First-principles data

PBE predicts that InCuSn2 (space group Pmma) has a theoretical energy band gap of 0.00 eV.
PBE0 predicts that B6N5P (space group #187) (at 8 GPa) has a theoretical energy band gap of 0.80 eV.
GLLB-SC gives strontium titanium oxide (space group #160) a theoretical energy band gap of 4.24 eV. In experiments on SrTiO3 (perovskite), the band gap is 3.2 eV (indirect, approximate).
PBEsol gives Ag2AlAsPt2 (space group #99) (+1% biaxial strain in the (100) plane, other dimensions held) a theoretical energy band gap of 0.00 eV.
r2SCAN+SOC predicts that AgLiSn (space group #194) has a theoretical energy band gap of 0.00 eV.
WC predicts that MoN2Nb (space group #164) has a theoretical energy band gap of 0.00 eV.
LDA predicts that La3Si2 (space group #127) (-1.6% biaxial strain in the (001) plane) has a theoretical energy band gap of 0.00 eV.
PBE+D3+SOC predicts that ClMg2P (space group #156) has a theoretical energy band gap of 1.76 eV.
RPBE predicts that Mo2S3Te (space group P3m1) has a theoretical energy band gap of 0.25 eV.
LDA gives Ge3S2Se4 (space group #164) a theoretical energy band gap of 0.00 eV.
PBE0 predicts that Li2NbO6Ta (space group #12) has a theoretical energy band gap of 6.06 eV.
r2SCAN+rVV10 predicts that TaSbO5 (space group I4mm) (at 8 GPa) has a theoretical energy band gap of 2.51 eV.
PBE predicts that Ni3Zn3Sn2 (space group Pmm2) (+2% uniaxial strain along [001], other dimensions held) has a theoretical energy band gap of 0.00 eV.
LDA gives cadmium(II) chloride (space group #166) a theoretical energy band gap of 3.10 eV. In the lab, it shows a band gap of 6.4 eV (single crystal, near-normal-incidence reflectance).
PBE predicts that GeN4Si2 (space group #9) has a theoretical energy band gap of 3.22 eV.
r2SCANh gives BeSO4 (space group I-4) a theoretical energy band gap of 8.82 eV.
LDA gives rutile SnO2 (space group P42/mnm) a theoretical energy band gap of 0.82 eV. Measurements on it find a band gap of 3.8 eV (rutile, powder, UV-vis-NIR diffuse reflectance).
PW91+U gives 6H-ZnS (space group P63mc) (started as P63mc) a theoretical energy band gap of 2.64 eV. Experimentally, it has a band gap of 3.84 eV (6H).
optB88-vdW gives scheelite SrWO4 (space group I41/a) (+1.2% uniaxial strain along [001]) a theoretical energy band gap of 4.43 eV.
PBEsol gives CrMnTe2 (space group #160) a theoretical energy band gap of 0.00 eV.
GW (G₀W₀@PBE) gives ordered Si0.5Ge0.5 (space group #156) a theoretical energy band gap of 0.84 eV. When Si0.5Ge0.5 (alloy, amorphous) is measured, the optical gap is 1.45 eV (film, hydrogenated a-Si,Ge:H, about 50 at.% Ge, glow discharge, Tauc plot).
HSE06 gives 2H-tungsten telluride a theoretical energy band gap of 1.20 eV. In experiments on WTe2 (1T' monolayer, Pmn21), the band gap is 0.06 eV (monolayer, film, ARPES).
GW (G₀W₀@PBE) predicts that AsB2Ga2N3 (space group #25) (at 2 GPa) has a theoretical energy band gap of 2.16 eV.
HSE06 gives MgHfO3 (space group R3m) a theoretical energy band gap of 3.31 eV.
MS2 gives a sheet of HfS2 (+0.75% biaxial strain in its plane) a theoretical energy band gap of 1.63 eV.
PBE predicts that SnSiC2 (space group P3m1) (P3m1 order with 25% unlike pairs) has a theoretical energy band gap of 1.00 eV.
PBE gives LuAlO3 (space group R3c) (on the lattice of InAlO3) a theoretical energy band gap of 5.10 eV.
GW (G₀W₀@PBEsol) predicts that dipotassium selenide (space group #225) (on the lattice of K2Te) has a theoretical energy band gap of 3.09 eV.
LDA (VWN) predicts that AgMo (space group #187) (on the lattice of CoAg) has a theoretical energy band gap of 0.00 eV.
HSE06 predicts that wurtzite magnesium telluride (+4.5% biaxial strain in the (10-10) plane, other dimensions held) has a theoretical energy band gap of 2.74 eV. Experimentally, unstrained MgTe (β, wurtzite, P63mc) has a band gap of 3.49 eV (direct).
PBE+D3 predicts that AlGa2InSb4 (space group #156) has a theoretical energy band gap of 0.00 eV.
HSE06@PBE gives ordered Al0.5Ga0.5F3 (space group #148) (+2.25% biaxial strain in the (0001) plane) a theoretical energy band gap of 7.91 eV.